Simulation summary

C3 Nb2 Ti1 (space group Immm) by DFT-PBE → average volume per atom 10.9 Å^3/atom
Co5 Fe3 (space group Pmm2) by revTPSS → net spin moment 2.14 μB/atom
Ti6BSi2 (space group P-62m), +3% biaxial strain in the (0001) plane by PET-OMAD-S (machine-learned potential) → average volume per atom 14.7 Å^3/atom [expt.: unstrained Ti6BSi2 (P-62m): volume 14.86 Å³/atom (diffraction)]
HfZrS4 (space group P-3m1) by PBE+D3(BJ) → average volume per atom 21.7 Å^3/atom
Ta2WMoS8 (space group Cm) by DFT (LDA) → E_form -1.31 eV per atom
MgZnPI, sheet by DFT-PBE → theoretical energy band gap 0.98 eV
Ga3As2Sb (space group F222), Imm2 order by PET-OMat-S (machine-learned potential) → ΔE vs. I-4m2 order 0.000 meV/atom
CaLa2FeO6 (space group R-3) by DFT (LDA) → net spin moment 0.20 μB/atom
Cl1 Cs2 I5 Sn1 (space group I4mm) by DFT-PBE → E_form -1.13 eV per atom
Ca3 P4 Zn4 (space group Immm) by PET-OMAD-S (machine-learned potential) → minimum optical phonon frequency ω_min at the Γ point (imaginary modes negative) -58.48 1/cm
PbCdTe2 (space group P4/mmm) by DFT-PBEsol → ΔE vs. R-3m order 30.40 meV/atom
As1 Bi1 Mg3 (space group Cmme), at 4 GPa by PET-OMat-S (machine-learned potential) (remark: doubtful: it relaxed to a cell whose proportions differ from the given one's by over 8%) → average volume per atom 25.0 Å^3/atom
O4 Ti1 W1 (space group Cmmm), +2% biaxial strain in the (010) plane, other dimensions held by PET-OMat-S (machine-learned potential) (remark: doubtful: it relaxed to a cell whose proportions differ from the given one's by over 8%) → strain energy per atom 14.76 meV/atom, direction-averaged in-plane stress σip (positive for tension) 9.793 GPa
Cd1 Pb2 Se1 Te2 (space group P-3m1) by DFT (LDA) → theoretical smallest valence-to-conduction band gap at the same k-point 0.590 eV
S (space group P3221) by r²SCAN+D3(BJ) → theoretical energy band gap 1.91 eV [expt.: S (Fddd): band gap 2.5 eV]
Cd2SSe (space group R3m), +1% biaxial strain in the (0001) plane by PBE+D3 (remark: without LO-TO splitting) → highest Γ-point phonon frequency 256 1/cm